{"compound": "PbWO4", "space_group": "I41/amd", "method": "r²SCAN", "formation energy per atom [eV/atom]": -2.03, "lab value": "PbWO4 (I41/a): formation enthalpy -1121 kJ/mol (298 K, Kubaschewski's thermochemical tables)"}
{"compound": "F6KTa", "space_group": "Fm-3m, cubic", "method": "PBE", "formation energy per atom [eV/atom]": -3.29}
{"compound": "Ca3Ga2Ge2", "space_group": "Immm, orthorhombic", "method": "r²SCAN", "calculated Eg [eV]": 0.00}
{"compound": "Rb(HF)F·H2O", "space_group": "Pc, monoclinic", "method": "r²SCAN", "magnetization M [μB per atom]": 0.00}
{"compound": "Br8Li6Rh", "space_group": "I4/mmm, tetragonal", "method": "r2SCAN+rVV10", "theoretical density [g/cc]": 4.11, "decomposition energy (negative if stable) [meV per atom]": 43, "cohesive energy Ec [eV/atom]": 3.27}
{"compound": "Au4Mg", "space_group": "I4/m, tetragonal", "method": "PBE", "average volume per atom [Å3/atom]": 17.9}
{"compound": "BeCrF4Hg", "space_group": "P4/n, tetragonal", "method": "r²SCAN", "average volume per atom [Å3/atom]": 16.7}
{"compound": "FK2NbO3", "space_group": "I4mm, tetragonal", "method": "r2SCAN+rVV10", "formation energy per atom [eV/atom]": -2.87}
{"compound": "LiMn2NSe", "space_group": "P4/mmm, tetragonal", "method": "r²SCAN", "average volume per atom [Å3/atom]": 13.9}
{"compound": "Rb2PbBr6", "space_group": "Fm-3m", "method": "HSE06", "calculated Eg^dir [eV]": 0.99}
{"compound": "LuNiGa", "space_group": "Imm2", "method": "r²SCAN", "formation energy per atom [eV/atom]": -0.63}
{"compound": "Ba2F12V3", "space_group": "R3, rhombohedral", "method": "r²SCAN", "magnetization M [μB per atom]": 0.18}